Calculated properties

Ag5Pb2O6 in P-31m was studied in GGA-PBE, where its cell length a equals 6.056 Å, its unit-cell parameter c equals 6.502 Å, its density equals 8.440 g/cm^3, its average distance from each atom to its closest neighbor equals 2.184 Å, its minimum distance from Ag to its nearest neighbors equals 2.129 Å and its longest Ag bond length in the first coordination shell equals 2.333 Å. Experiment gives it a = 5.941, c = 6.435 Å (diffraction).
Bi2WO6 in Cmce was studied in PET-OMat-S (machine-learned potential), where its volume per atom equals 14 Å³/atom. Experimentally, Bi2WO6 (Pca21) has a volume of 13.53 Å³/atom (296 K, diffraction).
Within r²SCAN, hexagonal vanadium disilicide is found to have a K_0 of 189 GPa. In experiments on it, the bulk modulus is 167.2 GPa (single crystal, Hill average of measured single-crystal elastic constants).
Within HSE06@PBE, Li8HfO6 in R-3 is found to have a calculated band gap of 7.2 eV.
Within EAM (force field), CoPtPdNi in Pmmm is found to have a volume per atom of 13 Å³/atom.
Within rVV10, Sn3ZrS8 in P-3m1 is found to have a K_0 of 37 GPa.
2H-gallium phosphide was studied in HSE03, where its calculated band gap equals 1.9 eV. Measurements on GaP (P63mc) find a band gap of 2.19 eV (nanostructure, film, 10 K, photoluminescence excitation).
Within rSCAN, NbNi9In2 in P4/mmm (remark: doubtful: it includes the strain energy of another functional's geometry) is found to have a ΔH_f of -0.2 eV atom⁻¹.